DFT results

C1 N2 Ti1 V2 in P3̄m1 by PET-OMAD-S (machine-learned potential) → elastic constant C44 173.5 GPa, ν_VRH 0.258, polycrystalline longitudinal sound velocity 8.967 km s⁻¹, transverse sound velocity v_t of the polycrystalline aggregate 5.119 km s⁻¹, Debye temperature from elastic constants 818.9 K
Pt8 W1 in I4/mmm by PET-OMat-S (machine-learned potential) → elastic constant C44 103.4 GPa, ν_VRH 0.360, polycrystalline longitudinal sound velocity 4.154 km s⁻¹, transverse sound velocity v_t of the polycrystalline aggregate 1.944 km s⁻¹, Debye temperature from elastic constants 261.0 K
Hg2Zn5S5Te2 in R3m by DFT (PBEsol) → elastic constant C44 20.15 GPa, ν_VRH 0.332, polycrystalline longitudinal sound velocity 3.987 km s⁻¹, transverse sound velocity v_t of the polycrystalline aggregate 1.999 km s⁻¹, Debye temperature from elastic constants 233.7 K
Pt1 Ta2 in I4/mmm by N12 → elastic constant C44 94.88 GPa
C1 Hf1 Nb1 Sb1 in P6₃mc by PET-OMat-S (machine-learned potential) → elastic constant C44 102.9 GPa, ν_VRH 0.293, polycrystalline longitudinal sound velocity 5.011 km s⁻¹, transverse sound velocity v_t of the polycrystalline aggregate 2.711 km s⁻¹, Debye temperature from elastic constants 351.9 K
Br6 Ca1 Cd1 In1 Na1 in R3 by HSE06 hybrid DFT → elastic constant C44 8.44 GPa, largest normal-mode wavenumber at the simulation cell's Brillouin-zone center 182.8 cm-1, ΔE_mix vs. R3 NaCa₂InBr₆ and R3 NaCd₂InBr₆ 4.225 meV atom⁻¹, ν_VRH 0.351, polycrystalline longitudinal sound velocity 2.910 km s⁻¹, transverse sound velocity v_t of the polycrystalline aggregate 1.393 km s⁻¹
C40 tungsten disilicide by DFT (PBEsol) → elastic constant C44 145.8 GPa, ν_VRH 0.226, polycrystalline longitudinal sound velocity 6.689 km s⁻¹, transverse sound velocity v_t of the polycrystalline aggregate 3.982 km s⁻¹, Debye temperature from elastic constants 553.5 K; vs experiment: WSi2 (I4/mmm): Poisson's ratio = 0.15 (single crystal, ultrasonic pulse echo at room temperature), Debye temperature = 715 K
Ba1 Cu1 Zn2 in R3̄m by PET-OMAD-S (machine-learned potential) → elastic constant C44 8.32 GPa, ν_VRH 0.327
Ga2SnTe in I-42d by DFT (PBEsol) → elastic constant C44 29.78 GPa, ν_VRH 0.269, polycrystalline longitudinal sound velocity 3.702 km s⁻¹, transverse sound velocity v_t of the polycrystalline aggregate 2.082 km s⁻¹, Debye temperature from elastic constants 223.0 K
Li1 Na1 Se1 in P4/nmm by PET-OMat-S (machine-learned potential) → elastic constant C44 20.73 GPa, ν_VRH 0.220, polycrystalline longitudinal sound velocity 4.332 km s⁻¹, transverse sound velocity v_t of the polycrystalline aggregate 2.596 km s⁻¹, Debye temperature from elastic constants 313.2 K
Mg5 Ni1 in P4/mmm by PET-OMat-S (machine-learned potential) → elastic constant C44 36.78 GPa, ν_VRH 0.268, polycrystalline longitudinal sound velocity 5.381 km s⁻¹, transverse sound velocity v_t of the polycrystalline aggregate 3.031 km s⁻¹, Debye temperature from elastic constants 372.4 K
Ga1 Ru1 Sc1 in P6̄2m by PET-OMat-S (machine-learned potential) → elastic constant C44 60.06 GPa, ν_VRH 0.338, polycrystalline longitudinal sound velocity 5.235 km s⁻¹, transverse sound velocity v_t of the polycrystalline aggregate 2.590 km s⁻¹, Debye temperature from elastic constants 339.4 K
ordered In₀.₈Al₀.₂As in R3m by PET-OMAD-S (machine-learned potential) → elastic constant C44 22.49 GPa, ν_VRH 0.295, estimated Vickers hardness (empirical correlation) 3.933 GPa, polycrystalline longitudinal sound velocity 4.126 km s⁻¹, transverse sound velocity v_t of the polycrystalline aggregate 2.224 km s⁻¹, Debye temperature from elastic constants 245.9 K
ZnLaYAl in F-43m by HISS → elastic constant C44 59.03 GPa, ν_VRH 0.211, polycrystalline longitudinal sound velocity 4.670 km s⁻¹, transverse sound velocity v_t of the polycrystalline aggregate 2.826 km s⁻¹, Debye temperature from elastic constants 315.9 K
Ca1 Pt1 Ru1 Si2 in I4̄m2 by MACE-MPA-0 (machine-learned potential) → elastic constant C44 53.46 GPa, ν_VRH 0.298, polycrystalline longitudinal sound velocity 5.111 km s⁻¹, transverse sound velocity v_t of the polycrystalline aggregate 2.743 km s⁻¹, Debye temperature from elastic constants 353.9 K
Al3 Cu1 Ti2 W2 in P4mm by PET-MAD-S 1.6 (machine-learned potential) → elastic constant C44 77.76 GPa, ν_VRH 0.304
Li2MgZnN2 in R3m by PET-OMat-S (machine-learned potential) → elastic constant C44 97.26 GPa, ν_VRH 0.199, polycrystalline longitudinal sound velocity 7.697 km s⁻¹, transverse sound velocity v_t of the polycrystalline aggregate 4.718 km s⁻¹, Debye temperature from elastic constants 715.0 K
Ni1 Rh1 Sb1 in P4/nmm by PET-OMat-S (machine-learned potential) → elastic constant C44 28.09 GPa, ν_VRH 0.394, polycrystalline longitudinal sound velocity 4.565 km s⁻¹, transverse sound velocity v_t of the polycrystalline aggregate 1.907 km s⁻¹, Debye temperature from elastic constants 257.2 K
chalcopyrite copper indium diselenide by PET-OMAD-S (machine-learned potential) → elastic constant C44 29.99 GPa, ν_VRH 0.350, polycrystalline longitudinal sound velocity 3.871 km s⁻¹, transverse sound velocity v_t of the polycrystalline aggregate 1.859 km s⁻¹, Debye temperature from elastic constants 215.5 K; vs experiment: Poisson's ratio = 0.35 (polycrystal, 295 K, from pulse-echo speeds of sound), longitudinal speed of sound = 3.77 km/s (diamond-like, literature experiment), transverse speed of sound = 1.982 km/s (polycrystal, 295 K, ultrasonic pulse-echo), Debye temperature = 218 K (chalcopyrite)
Ag1 As1 Te2 Y2 in I4̄m2 by PET-MAD-S 1.6 (machine-learned potential) → elastic constant C44 7.51 GPa, ν_VRH 0.426, polycrystalline longitudinal sound velocity 3.272 km s⁻¹, transverse sound velocity v_t of the polycrystalline aggregate 1.172 km s⁻¹, Debye temperature from elastic constants 120.4 K
Al5 Cu1 Y1 in P4/mmm by MACE-MPA-0 (machine-learned potential) → elastic constant C44 55.41 GPa, ν_VRH 0.209, polycrystalline longitudinal sound velocity 6.437 km s⁻¹, transverse sound velocity v_t of the polycrystalline aggregate 3.903 km s⁻¹, Debye temperature from elastic constants 490.5 K
Ag2 La1 Sb2 Sr1 in P3̄m1 by SevenNet-l3i5 (machine-learned potential) → elastic constant C44 16.63 GPa, ν_VRH 0.342, polycrystalline longitudinal sound velocity 3.330 km s⁻¹, transverse sound velocity v_t of the polycrystalline aggregate 1.634 km s⁻¹, Debye temperature from elastic constants 179.0 K
Sc3PtGa5 in P-62m by PET-OMat-S (machine-learned potential) → elastic constant C44 76.10 GPa, ν_VRH 0.241, polycrystalline longitudinal sound velocity 4.982 km s⁻¹, transverse sound velocity v_t of the polycrystalline aggregate 2.909 km s⁻¹, Debye temperature from elastic constants 367.4 K
ordered MgCd₁.₅Zn₀.₅Sc in P4̄m2 by PET-OMat-S (machine-learned potential) → elastic constant C44 51.43 GPa, ν_VRH 0.277, polycrystalline longitudinal sound velocity 4.226 km s⁻¹, transverse sound velocity v_t of the polycrystalline aggregate 2.346 km s⁻¹, Debye temperature from elastic constants 284.0 K
YInO2S in P4mm by PET-OMAD-S (machine-learned potential) → elastic constant C44 19.75 GPa, ν_VRH 0.327, polycrystalline longitudinal sound velocity 5.274 km s⁻¹, transverse sound velocity v_t of the polycrystalline aggregate 2.671 km s⁻¹, Debye temperature from elastic constants 343.7 K
Ta2NbIr in P4/mmm by PET-OMat-S (machine-learned potential) → elastic constant C44 65.52 GPa, ν_VRH 0.347, polycrystalline longitudinal sound velocity 4.539 km s⁻¹, transverse sound velocity v_t of the polycrystalline aggregate 2.197 km s⁻¹, Debye temperature from elastic constants 285.2 K
Cu1 Ga1 Ge1 in P4/nmm by PET-MAD-S 1.6 (machine-learned potential) → elastic constant C44 34.22 GPa, ν_VRH 0.342, polycrystalline longitudinal sound velocity 4.321 km s⁻¹, transverse sound velocity v_t of the polycrystalline aggregate 2.116 km s⁻¹, Debye temperature from elastic constants 278.4 K
LiIBr2 in P63/mmc by MACE-MPA-0 (machine-learned potential) → elastic constant C44 3.83 GPa, ν_VRH 0.351, polycrystalline longitudinal sound velocity 2.888 km s⁻¹, transverse sound velocity v_t of the polycrystalline aggregate 1.384 km s⁻¹, Debye temperature from elastic constants 147.5 K
S4 Sb1 Sc4 in I4/m by DFT (PBEsol) → elastic constant C44 37.97 GPa, ν_VRH 0.264, polycrystalline longitudinal sound velocity 5.855 km s⁻¹, transverse sound velocity v_t of the polycrystalline aggregate 3.317 km s⁻¹, Debye temperature from elastic constants 401.8 K
Sc1 Se2 Y1 in P4/mmm by PET-OMat-S (machine-learned potential) → elastic constant C44 6.24 GPa, ν_VRH 0.362, polycrystalline longitudinal sound velocity 4.403 km s⁻¹, transverse sound velocity v_t of the polycrystalline aggregate 2.047 km s⁻¹, Debye temperature from elastic constants 243.1 K
Rb1 Te2 Y1 in P3̄m1 by MACE-MPA-0 (machine-learned potential) → elastic constant C44 12.63 GPa, ν_VRH 0.251, polycrystalline longitudinal sound velocity 3.115 km s⁻¹, transverse sound velocity v_t of the polycrystalline aggregate 1.796 km s⁻¹, Debye temperature from elastic constants 175.8 K
Ga1 K1 Mg2 S4 in I4̄2m by PET-MAD-S 1.6 (machine-learned potential) → elastic constant C44 22.09 GPa, ν_VRH 0.326, polycrystalline longitudinal sound velocity 5.030 km s⁻¹, transverse sound velocity v_t of the polycrystalline aggregate 2.558 km s⁻¹, Debye temperature from elastic constants 298.4 K